Computed values

alpha-NaS (#189) by DFT (r2SCAN) => calculated bandgap 1.2 eV
Bi2Te3 (#166), 2D form, 1L by HSEsol => calculated bandgap 1.5 eV [experimental value: Bi2Te3 (R-3m): band gap 0.1 eV (film, 2 layers, Scanning tunnelling spectroscopy)]
alpha-SnSe (Pnma), sheet, 2 layers by HSE06@PBE => calculated bandgap 1.2 eV [experimental value: SnSe (alpha phase, Pnma): band gap 1.4 eV (few layers, film, 6 layers, 4.2 K, scanning tunneling spectroscopy)]
Ga2AlAsSb2(010) slab (#44), film 8.6 angstroms in thickness by LAK => calculated bandgap 1.0 eV
Bi3SbS2TeSe3 (#8) by optB88-vdW => calculated bandgap 0.3 eV
PdPt2Ni3Ge2Si (#6) by DFT (r2SCAN) => calculated bandgap 0.0 eV
loellingite FeAs2(010) slab, film 8.8 angstroms in thickness by rSCAN (remark: doubtful) => calculated bandgap 0.0 eV [experimental value: bulk FeAs2 (marcasite, Pnnm): band gap 0.2 eV]
Sn4SeS7 (P3m1) by HSE06@PBE => calculated bandgap 1.9 eV
rock salt CdO by hybrid DFT (HSE06) (remark: doubtful: the step to a band edge, which was taken from another method's bands, may not hold here) => calculated bandgap 0.8 eV [experimental value: optical gap 2.3 eV (undoped)]
InGaP2(11-20) slab (#156), film 8.1 angstroms in thickness by DFT (PBE) => calculated bandgap 1.7 eV [experimental value: bulk InGaP2 (phase not stated): band gap 1.8 eV]
WGeSi (Ibam), (100) surface, 4.0 Å film by DFT (PBEsol) => calculated bandgap 0.0 eV
rhombohedral perovskite BiAlO3(11-20) slab, film 10.8 angstroms in thickness by HSE06@PBE => calculated bandgap 3.6 eV